DFT results

PBE predicts that Mn2RhCo (space group Fm-3m) has a density of states within about 0.4 eV of the Fermi level of 0.723 states/eV per atom, a spin polarisation near the Fermi level of 70.70 % and a largest spin moment on one atom of 3.001 μB.

PET-OMat-S (machine-learned potential) gives TiGaAl2Sb2As2 (space group Pmm2) (4/4 SL) a bulk modulus of 54 GPa.

LDA gives ordered W0.5Mo0.5Se2 (space group P-6m2) a volume of 19.6 Å³/atom.

PBE gives Bi2AlRuO6 (space group R3) (1/1 SL) a density of 8.867 g/cm³, a mean distance to the nearest neighbour of 2.041 Å, a lattice constant a of 5.605 Å, a lattice constant c of 13.26 Å, a mean distance from Ru to its 6 nearest neighbours of 2.077 Å and a mean distance from Al to its 6 nearest neighbours of 1.940 Å.

HSE06 predicts that ZnMnS2 (space group P3m1) has a theoretical band gap of 2.22 eV.

Experiment gives Li2AgSb (F-43m) a = 6.583 Å (diffraction). r2SCAN predicts that Li2AgSb (space group F-43m) has a density of 5.622 g/cm³, a mean distance to the nearest neighbour of 2.859 Å, a lattice constant a of 6.602 Å and a mean distance from Sb to its 8 nearest neighbours of 2.859 Å.

PBEsol predicts that CrMoN2 (space group P-3m1) (remark: doubtful) has a theoretical band gap of 0.00 eV.

SevenNet-0 (machine-learned potential) gives In4AsPSb2 (space group Pm) (1 + 1 superlattice) a shear modulus (Hill average) of 11.83 GPa, a Young's modulus (Hill average) of 32.15 GPa, a Poisson's ratio (Hill average) of 0.359, a Vickers hardness (empirical estimate) of 1.786 GPa, a longitudinal speed of sound in a polycrystal of 3.213 km/s and a transverse speed of sound in a polycrystal of 1.506 km/s.

PBEsol predicts that NiPd (space group P4/nmm) (2 + 2 superlattice) has a density of states within about 0.4 eV of the Fermi level of 1.423 states/eV per atom, a spin polarisation near the Fermi level of -49.93 %, a largest spin moment on one atom of 0.735 μB, a Drude plasma energy (mean over directions) of 5.996 eV, a Drude plasma energy (in the basal plane) of 6.241 eV and a Drude plasma energy (along c) of 5.473 eV.

PBE gives PbGeSn2S2Se2 (space group P4/mmm) (1 + 1 superlattice) a theoretical band gap of 0.00 eV.

PBE gives cubic BaZrO3 (space group Pm-3m) (remark: doubtful) a hole mass (harmonic mean over directions) of 0.982 m_e.

PBE gives ordered Ga0.5Al0.5P (space group P-4m2) a lattice constant a of 3.896 Å, a lattice constant c of 5.499 Å, a density of 3.156 g/cm³, a mean distance to the nearest neighbour of 2.382 Å and a mean distance from Ga to its 4 nearest neighbours of 2.388 Å.

r2SCAN gives HgAs2 (space group I4122) a density of 7.426 g/cm³, a mean distance to the nearest neighbour of 2.545 Å, a lattice constant a of 8.074 Å, a lattice constant c of 4.808 Å and a mean distance from Hg to its 4 nearest neighbours of 2.756 Å.

Stillinger-Weber (force field) predicts that Cd2Hg2SeSTe2 (space group Pmm2) (2 + 2 superlattice) has a volume of 29.9 Å³/atom.

PBE predicts that ordered Hf0.5Ti0.5N (space group C2/m) (remark: doubtful: it includes the strain energy of another functional's geometry) has an energy of formation of -1.72 eV/atom.

rev-vdW-DF2 gives a 2D sheet of LuTlPI (2L, θ = 180°, Tl atop I) (remark: doubtful) an electron affinity of 4.01 eV.